Within PBE+D3(BJ), Al<sub>3</sub>P<sub>2</sub>As in P3m1 (remark: doubtful: it includes the strain energy of another functional's geometry) is found to have a formation energy of -0.5 eV atom⁻¹.
NiAs-type CrSb was studied in optB88-vdW (remark: doubtful: it includes the strain energy of another functional's geometry), where its formation energy equals 0.2 eV atom⁻¹. In the lab, CrSb (P63/mmc) shows a formation enthalpy of -0.031 eV per atom (give or take 0.028, at 298 K, by direct synthesis calorimetry).
Within PET-OMat-S (machine-learned potential), Si<sub>4</sub>C<sub>3</sub>Ge in Pmm2 (remark: doubtful: it includes the strain energy of another functional's geometry) is found to have a formation energy of 0.3 eV atom⁻¹.
Within revPBE, BC<sub>2</sub>N in Pmm2 (remark: doubtful: it includes the strain energy of another functional's geometry) is found to have a formation energy of -0.1 eV atom⁻¹.
ZnHgSeTe in R3m was studied in DFT (PBE), where its formation energy equals -0.2 eV atom⁻¹.
VPtRu<sub>3</sub>Si<sub>5</sub> in P4mm was studied in DFT (PBE), where its formation energy equals -0.5 eV atom⁻¹.
Ti<sub>2</sub>Zr<sub>3</sub>Hf<sub>2</sub>N<sub>7</sub> in C2/m was studied in SevenNet-0 (machine-learned potential), where its formation energy equals -1.7 eV atom⁻¹.
TiSi<sub>2</sub>O<sub>6</sub> in C2 was studied in DFT (PBE), where its formation energy equals -2.9 eV atom⁻¹.
Within revTPSS, HfAl<sub>2</sub>PbO<sub>6</sub> in I-42m (remark: doubtful: it includes the strain energy of another functional's geometry) is found to have a formation energy of -2.7 eV atom⁻¹.
Within DFT (PBEsol), ZrHfSi<sub>4</sub> in P2/c is found to have a formation energy of -0.6 eV atom⁻¹.
Within SCAN, ScLa<sub>3</sub>O<sub>6</sub> in R-3 (remark: doubtful: it includes the strain energy of another functional's geometry) is found to have a formation energy of -3.8 eV atom⁻¹.
AlMn<sub>22</sub>Er<sub>6</sub> in Fm-3m was studied in DFT (PBE), where its formation energy equals 0.0 eV atom⁻¹.
GaAl2H9 in P-3m1 was studied in DFT (PBE), where its formation energy equals 0.1 eV atom⁻¹.
NiCo<sub>4</sub>Si<sub>10</sub> in C2/m was studied in DFT (r2SCAN), where its formation energy equals -0.4 eV atom⁻¹.
Ga<sub>3</sub>LiNa<sub>2</sub>S<sub>3</sub>Se<sub>3</sub> in P31m (ordered P31m structure with 33% unlike-atom pairs) was studied in PBE+D3 (remark: doubtful: it includes the strain energy of another functional's geometry), where its formation energy equals -0.9 eV atom⁻¹.
Within DFT (PBEsol), Cd<sub>2</sub>BaPSb in P3m1 is found to have a formation energy of -0.5 eV atom⁻¹.